Computed values

formula	symmetry	system	theory	remark	result	lab value
orthorhombic Br1 Cl5 Rb1 Tl5	Pmmm	(001)-plane biaxial strain: -0.8%	PBE	-	lattice constant a 4.619 Å; lattice constant b 6.583 Å; lattice constant c 14.09 Å; density 5.287 g/cm³; mean distance to the nearest neighbour 3.261 Å; shortest distance from Rb to its first shell of neighbours 3.292 Å	-
Al2Ga2P3As	Pm	+0.8% uniaxial strain along [100]	LDA	-	mean electron mass 0.25 m_e	-
tetragonal Cs2 O8 Ta2 Y1	P4/mmm	-	SevenNet-0 (machine-learned potential)	-	bulk modulus 56 GPa	-
monoclinic Ge2 Hf1 Si6 Ti3	P2	-	PBE	-	density of states within about 0.4 eV of the Fermi level 0.363 states/eV per atom	-
NiAg	R-3m	-	r²SCAN	doubtful	net moment 0.25 μB/atom	-
CaCN2	R-3m	+3% shear strain between [0001] and [1-100]	PBE	-	hole mass (harmonic mean over directions) 0.880 m_e; energy relative to the unstrained cell 0.409 meV/atom; shear stress 0.300 GPa	-
alpha-cristobalite GeO<sub>2</sub>	P4<sub>1</sub>2<sub>1</sub>2	-	RPBE	-	bulk modulus 25 GPa	GeO2 (P42/mnm): bulk modulus 259 GPa (single crystal, ultrasonics)
low quartz (SiO<sub>2</sub>)	-	(0001)-plane biaxial strain: -1%	r²SCAN	-	volume 12.4 Å³/atom	unstrained SiO2 (P3221): volume 12.56 Å³/atom (298 K, diffraction)
monoclinic As4 Ba3 Zn2	C2/m	-	PBE+SOC	-	calculated band gap 0.00 eV	-
tetragonal As1 Ba1 Ni2 P1	P4mm	-	MACE-MPA-0 (machine-learned potential)	-	energy of formation -0.65 eV/atom	-
CdZn2Te3	I-4m2	+1.5% shear strain between [001] and [110]	HSEsol	-	calculated smallest direct gap 1.874 eV	-
gamma-MgH<sub>2</sub>	Pbcn	Pca2₁ before geometry optimization	r²SCAN	without LO-TO splitting	top optical phonon 1493 cm-1	-
RuSi2	Fm-3m	-	LDA	-	lowest optical phonon at the zone centre (negative if imaginary) 265.4 cm⁻¹	-
monoclinic As1 Ga5 P4	Cm	-	PET-OMAD-S (machine-learned potential)	-	elastic Debye temperature 381.2 K	-
Th3Al2	P4/mbm	+3% biaxial strain in the (001) plane	PBEsol	-	density of states within about 0.2 eV of the Fermi level 1.181 states/eV per atom; energy relative to the unstrained cell 19.19 meV/atom; mean in-plane stress, positive in tension 3.796 GPa	-
tetragonal As2 Ge1 Zn1	P-4m2	-	PBE	-	volume 23.8 Å³/atom	As2 Ge1 Zn1 (I-42d): volume 22.40 Å³/atom (diffraction)
orthorhombic C1 N2 Nb1 Ta2	Amm2	-	PBE	-	volume 11.8 Å³/atom	-
rhombohedral Pb5 Se1 Te4	R-3m	ε_[11-20] = -1.5%, uniaxial	GFN1-xTB (tight binding)	-	energy relative to the unstrained cell 1.125 meV/atom; uniaxial stress, positive in tension -0.813 GPa	-
Mn2OSe	R-3m	-	SevenNet-l3i5 (machine-learned potential)	-	elastic constant C11 81.17 GPa; elastic constant C12 102.1 GPa; elastic constant C13 72.54 GPa; elastic constant C33 178.0 GPa; elastic constant C44 48.18 GPa	-
trigonal Al1 Ga2 P3	P3m1	-	PET-OMAD-S+D3(BJ) (machine-learned potential)	-	shear modulus (Hill average) 43.96 GPa; Young's modulus (Hill average) 112.6 GPa; elastic constant C11 153.9 GPa; elastic constant C12 56.29 GPa; elastic constant C13 46.29 GPa; elastic constant C33 162.8 GPa	-
rhombohedral Na1 Nb1 O3	R3m	-	GW (G0W0@LDA)	-	calculated smallest direct gap 5.093 eV	Na1 Nb1 O3 (Pbcm): smallest direct gap 4.45 eV (295 K, spectroscopic ellipsometry)
monoclinic Bi1 Fe2 O6 Sb1	Cm	-	LDA	doubtful	density of states within about 0.2 eV of the Fermi level 0.160 states/eV per atom; spin polarisation near the Fermi level -15.05 %	-
monoclinic Mo1 Si4 W1	C2/m	ε_[001] = +3%, uniaxial	PET-MAD-S 1.6 (machine-learned potential)	-	energy relative to the unstrained cell 12.00 meV/atom; uniaxial stress, positive in tension 9.425 GPa	-
B3PAs2	Imm2	+2.4% biaxial strain in the (100) plane	PBEsol	without LO-TO splitting	top optical phonon 725 cm-1	-